How well do first-principles methods describe Sr2PdO3 (Immm)?

Volume. Calculations give 15.58 Å³/atom with SevenNet-0 (machine-learned potential), 15.63 Å³/atom with MACE-MPA-0 (machine-learned potential), 15.53 Å³/atom with GGA-PBE, 14.35 Å³/atom with LDA, 15.02 Å³/atom with HSE, 15.56 Å³/atom with CHGNet 0.3.0 (machine-learned potential), 14.75 Å³/atom with PET-OMAD-S (machine-learned potential), 15.08 Å³/atom with r²SCAN, 15.52 Å³/atom with PET-OMat-S (machine-learned potential), 14.87 Å³/atom with r²SCAN+rVV10, 16.02 Å³/atom with GAM, 15.64 Å³/atom with SevenNet-l3i5 (machine-learned potential), 14.81 Å³/atom with GGA-PBEsol and 15.08 Å³/atom with PET-MAD-S 1.6 (machine-learned potential). Experiment gives 15.10 Å³/atom (diffraction) and 15.05 Å³/atom (diffraction).

Density. Calculations give 6.05 g/cm³ with r²SCAN, 6.08 g/cm³ with HSE, 5.876 g/cm³ with GGA-PBE, 6.161 g/cm³ with GGA-PBEsol and 6.13 g/cm³ with r²SCAN+rVV10. In the lab it is 6.06 g/cm³ (X-ray density, X-ray powder diffraction).